Calculated properties

In the lab, CdAl2S4 (I-4) at ambient pressure shows a band gap of 3.94 eV (single crystal, 85 K, transmittance and reflectance). We ran PBE+D3(BJ) on CdAl2S4 (cadmium aluminum sulfide) (I-4) (at 4 GPa) and found that its calculated lowest direct band-gap energy E_dir is 3.183 eV.
We ran DFT-PBEsol on VGe3 (vanadium germanide) (Pm-3n) (+1.5% uniaxial strain along [111]) and found that its atomic volume is 15.8 Å^3/atom.
When SnWTe4 (P-6m2) is calculated with r²SCAN+rVV10 (remark: doubtful: the k-mesh, or the interpolation on it, may be too coarse), the N(E) within ~0.2 eV of E_F is 0.348 states/eV per atom.
We ran DFT (LDA) on an ultrathin sheet of MnFeSSe (+1.2% uniaxial strain in its plane, at right angles to a shortest lattice vector) (remark: doubtful) and found that its work function is 4.71 eV.
When ordered PbS0.5Te0.5 (Pmm2) (+3% biaxial strain in the (100) plane) is calculated with DFT (r2SCAN), the conduction-band effective mass is 0.15 m_e.
When YGa2N3 (yttrium gallium nitride) (P-3m1) is calculated with DFT-PBE (remark: without LO-TO splitting), the highest-frequency Γ mode without LO–TO splitting is 597 cm⁻¹.
When Ge3N4 (phase not stated) is measured, the formation enthalpy is -63 kJ/mol. When γ-Ge3N4 (Fd-3m) is calculated with DFT (LDA) (remark: doubtful: it includes the strain energy of another functional's geometry), the formation energy is -0.31 eV per atom.
Experiment gives unstrained Hg3SO6 (P31) a volume of 14.37 Å³/atom (diffraction). When schuetteite (Hg3SO6) (P3_121) (-1.2% biaxial strain in the (0001) plane) is calculated with r²SCAN+D3(BJ), the atomic volume is 14.4 Å^3/atom.
When Sc2TlP3 (P-6m2) is calculated with MACE-MPA-0 (machine-learned potential), the atomic volume is 21.0 Å^3/atom.
We ran DFT-PBEsol on ordered In0.5Al0.5As0.5Sb0.5 (P3m1) (+0.5% uniaxial strain along [11-20]) and found that its calculated VBM–CBM gap is 0.00 eV.
We ran PET-MAD-S 1.6 (machine-learned potential) on HfN (hafnium nitride) (P6_3/mmc) (-3% biaxial strain in the (0001) plane, other dimensions held) and found that its wavenumber of the lowest-lying optical phonon at the Brillouin zone centre (negative if imaginary) is 148.1 cm⁻¹.
We ran MACE-MPA-0+D3(BJ) (machine-learned potential) on KSbS2 (R-3m) and found that its atomic volume is 25.8 Å^3/atom.